Simulation summary

## ordered PbS₀.₂₅Se₀.₅Te₀.₂₅ [P3m1]
PBE results
calculated band gap: 0.93 eV

## MnPS₃ [C2/m]
LDA results
largest single-site spin moment (m_max): 3.993 μ_B
experiment: ordered moment = 4.43 μB (for Mn, by neutron diffraction)

## Ta₃WSi₂ [C2]
r2SCAN results
density of states N(E) averaged over approximately E_F ± 0.4 eV: 0.575 states/eV per atom

## Zr₁₀Ge₇ [P3̄1m]
BLYP results
density of states N(E) averaged over approximately E_F ± 0.4 eV: 0.583 states/eV per atom

## Sr₆CN₂Se [P4/mmm]
r2SCAN results
electron effective mass: 0.10 m0

## HfZrTiSiO₈ [I4̄m2], -1% (110) biaxial strain
r2SCAN results
calculated minimum direct band gap: 4.226 eV

## SrCrO₄ [I4₁/amd], same cell size and shape as CaCrO₄
PBEsol results
ε_s: 6.7

## ordered GaP₀.₅As₀.₅ [P3m1]
HSE06 results
calculated band gap: 1.50 eV
experiment: GaP0.5As0.5 (alloy, F-43m): band gap = 2.0 eV (300 K)

## orthorhombic SiS₂, at 4 GPa
r2SCAN results
hole conductivity effective mass (directional harmonic mean): 1.002 m0

## ZrBr₄ [P2/c]
HSE06@PBE results
calculated minimum direct band gap: 4.215 eV

## Mg₂Sb [Fm3̄m]
SevenNet-0 (machine-learned potential) results
ΔE_f: -0.25 eV/atom

## Cs₂Co₃HfF₁₂ [R3̄m]
r2SCAN results
largest single-site spin moment (m_max): 2.760 μ_B

## Mg₂NiCd₂Zn [F222], ε_[100] = -1%, uniaxial
PBEsol results
density of states N(E) averaged over approximately E_F ± 0.4 eV: 0.316 states/eV per atom
total energy per atom referenced to zero strain: 0.357 meV/atom
axial stress under uniaxial loading (tensile positive): -0.616 GPa

## InTaSe₄ [Cmmm], same cell size and shape as BiTaSe₄
PBE results
density of states N(E) averaged over approximately E_F ± 0.2 eV: 0.265 states/eV per atom

## Ir3Ge7-type Mo₃Sb₇, at 1 GPa
PBE results
lattice parameter a: 9.636 Å
crystal density: 8.464 g/cm³
mean nearest-neighbour distance: 2.819 Å
smallest first-neighbour distance of molybdenum: 2.806 Å
maximum first-shell bond length around molybdenum: 3.037 Å
ΔV/V_0: -0.909 %
experiment: Mo3Sb7 (cubic Ir3Ge7-type, Im-3m) at ambient pressure: a = 9.569 Å (300 K, powder X-ray diffraction)

## ordered Sn₀.₅Ge₀.₂₅Si₀.₂₅ [I2₁2₁2₁]
PET-OMat-S (machine-learned potential) results
polycrystalline shear modulus in the Voigt-Reuss-Hill approximation: 30.71 GPa
Young's modulus (Voigt–Reuss–Hill average): 76.00 GPa

## TiNiSi₂ [P4/mmm]
revPBE results
density of states N(E) averaged over approximately E_F ± 0.2 eV: 0.506 states/eV per atom
average Fermi velocity: 4.102 10⁵ m/s

## LiAg₂Al [Fm3̄m]
PBEsol results
volume: 15.2 Å³ per atom
experiment: volume = 15.74 Å³/atom (diffraction)

## Fe₂PtNi₅ [Cmmm]
EAM (force field) results
remark: without LO-TO splitting
top zone-centre optical mode: 304 1/cm

## Ruddlesden–Popper Sr3Ti2O7 [I4/mmm], +2% biaxial strain in the (001) plane, other dimensions held
AM05 results
hole conductivity effective mass (directional harmonic mean): 1.422 m0

## K2CaH2I2 [P4/mmm]
PBE+D3(BJ) results
remark: without LO-TO splitting
top zone-centre optical mode: 957 1/cm

## ordered ScIn₀.₅Al₀.₅O₃ [R3], same cell size and shape as Sc₂GaAlO₆
PBEsol results
calculated band gap: 4.12 eV

## Bi₂O₂Se [I4/mmm], at 4.5 GPa
PBEsol results
electron effective mass: 0.16 m0
experiment: Bi2O2Se (I4/mmm) at ambient pressure: electron mass = 0.13 m_e (in the basal plane, Shubnikov-de Haas oscillations)

## GeBi₂S₂Te₂ [R3m], at 1 GPa
rVV10 results
volume: 28.3 Å³ per atom

## AgIn₂N [P4/mmm], same cell size and shape as AgLi₂N
PBEsol results
N(E_F): 0.419 states/eV per atom
average Fermi velocity: 6.004 10⁵ m/s

## MoSSe, two-dimensional (2D) nanosheet
HSEsol results
calculated band gap: 2.09 eV

## ZnSnP₂ [Aem2]
PW91 results
remark: doubtful: it includes the strain energy of another functional's geometry
energy relative to the ordered I4̄2d structure: 26.33 meV/atom

## FeCoPt [I4mm], same cell size and shape as FeCoNi
PBEsol results
magnetic moment per atom: 0.90 Bohr magnetons per atom

## cubic CaRuO3 [Pm-3m]
r2SCAN results
remark: not the ground state
volume: 11.9 Å³ per atom
experiment: CaRuO3 (Pnma): volume = 11.29 Å³/atom (diffraction)

## TiO2(B) [C2/m], +2.4% biaxial strain in the (010) plane
PBEsol results
volume: 12.2 Å³ per atom
experiment: unstrained TiO2 (P42/mnm): volume = 10.39 Å³/atom (300 K, diffraction)

## ordered Zr₀.₅Ti₀.₅O₂ [P2₁/m]
revTPSS results
calculated minimum direct band gap: 2.924 eV
experiment: Zr0.5Ti0.5O2 (alloy, Pbcn): band gap = 3.65 eV (diffuse reflectance at room temperature)

## CaHF [F4̄3m]
LAK results
volume: 13.5 Å³ per atom